With rVV10, we obtain for Nb1 Te2 Ti2 (space group I4/mmm) a density of states N(E) averaged over approximately EF ± 0.2 eV of 0.618 states/eV per atom, a modulus of rigidity (Hill average) of 30.22 GPa, a polycrystalline Young's modulus (Hill) of 76.49 GPa, an elastic modulus C11 of 157.6 GPa, an elastic modulus C12 of 71.15 GPa and an elastic modulus C13 of 13.79 GPa. With WC, we obtain for HfNiP (space group P-6m2) a density of states N(E) averaged over approximately EF ± 0.2 eV of 0.548 states/eV per atom and an avg. Fermi velocity vF of 4.280 10⁵ m/s. With HSE06, we obtain for Ir1 Mg2 Pd1 (space group Fm-3m) a density of states N(E) averaged over approximately EF ± 0.2 eV of 0.282 states/eV per atom and an avg. Fermi velocity vF of 8.882 10⁵ m/s. Calculations on BaLa2Hg3 (space group P4/mmm) (on the lattice of CaLa2Hg3) with r2SCAN yield a density of states N(E) averaged over approximately EF ± 0.2 eV of 0.926 states/eV per atom. Calculations on YPtInAl4 (space group P4/mmm) with PBEsol yield a density of states N(E) averaged over approximately EF ± 0.2 eV of 0.380 states/eV per atom, a modulus of rigidity (Hill average) of 52.38 GPa, a polycrystalline Young's modulus (Hill) of 133.2 GPa, an elastic modulus C11 of 198.1 GPa, an elastic modulus C12 of 41.49 GPa and an elastic modulus C13 of 53.67 GPa. Calculations on S1 Se3 W1 Zr1 (space group P3m1) with SCAN yield a density of states N(E) averaged over approximately EF ± 0.2 eV of 0.304 states/eV per atom. Calculations on TiMo5Si4 (space group P4/mmm) with BEEF-vdW yield a density of states N(E) averaged over approximately EF ± 0.2 eV of 0.925 states/eV per atom. Calculations on fct FePt with r2SCAN+SOC yield a density of states N(E) averaged over approximately EF ± 0.2 eV of 0.622 states/eV per atom, a largest atomic spin magnetic moment of 3.233 μB and a maximum absolute m_orb over all atomic sites of 0.060 μB. In experiments on it, the ordered moment is 2.8 μB (for Fe, by neutron diffraction, on a bulk sample).